Simulation summary

Calculations on hexagonal molybdenum zirconium selenide (MoZrSe4) (P-6m2) (+2% biaxial strain in the (0001) plane, other dimensions held) with rev-vdW-DF2 (remark: without LO-TO splitting) yield a highest optical phonon frequency at Γ of 288 cm-1.
With PET-OMAD-S (machine-learned potential), we obtain for SC16 gallium monoarsenide (remark: without LO-TO splitting) a highest optical phonon frequency at Γ of 240 cm-1. As measured, GaAs (F-43m) has a highest zone-centre phonon of 269.1 cm⁻¹ (polycrystal, 295 K, micro-Raman).
Calculations on orthorhombic GeSnO3 (Amm2) with GGA-PBE (remark: without LO-TO splitting) yield a highest optical phonon frequency at Γ of 667 cm-1.
Calculations on CsCl-type ScAl (+4.5% biaxial strain in the (111) plane, other dimensions held) with GGA-PBEsol (remark: without LO-TO splitting) yield a highest optical phonon frequency at Γ of 282 cm-1.